ZrTa (Cmmm) was studied in DFT (r2SCAN), where its bulk modulus equals 136 GPa.
Within PET-OMat-S (machine-learned potential), ordered AlP₀.₂₅As₀.₇₅ (Pmm2) is found to have a bulk modulus of 71 GPa.
Within DFT (PBEsol), TiSiO₄ (Cmmm) is found to have a bulk modulus of 257 GPa.
L12 ScIn₃ was studied in DFT-LDA, where its bulk modulus equals 74 GPa.
Within PET-OMAD-S (machine-learned potential), GeSi₃C₃Sn (Cm) is found to have a bulk modulus of 140 GPa.
ordered Ta₀.₄Nb₀.₆As (R3̄m) was studied in PET-OMAD-S (machine-learned potential), where its bulk modulus equals 152 GPa.
Within PET-OMAD-S (machine-learned potential), MoV₂ (Fd3̄m) is found to have a bulk modulus of 213 GPa.
Within DFT (PBEsol), L12 Cu3Au (Pm-3m) is found to have a bulk modulus of 171 GPa. As measured, Cu3Au (Pm-3m) has a bulk modulus of 152 GPa.
Within WC, ordered Mg₀.₅Zn₀.₅Se (Pmn2₁) is found to have a bulk modulus of 55 GPa.
Within DFT (PBE), Mo₆IrAu (Pm3̄) is found to have a bulk modulus of 253 GPa.
B1 InN was studied in PET-OMat-S (machine-learned potential), where its bulk modulus equals 150 GPa. Measurements on InN (Fm-3m) find a bulk modulus of 170 GPa.
Within MACE-MPA-0 (machine-learned potential), In₃N₂Sb (I4̄m2) is found to have a bulk modulus of 67 GPa.
Within PET-OMAD-S (machine-learned potential), K2PdC2 (P-3m1) (on the lattice of Rb2PdC2) is found to have a bulk modulus of 26 GPa.
Ga₂AlP₃ (P3m1) was studied in PET-OMat-S (machine-learned potential), where its bulk modulus equals 77 GPa.
Within MACE-MPA-0 (machine-learned potential), Ta₂NbP₃ (Pmc2₁) is found to have a bulk modulus of 146 GPa.
Within PET-OMAD-S (machine-learned potential), Al4NPAs2 (R3m) is found to have a bulk modulus of 86 GPa.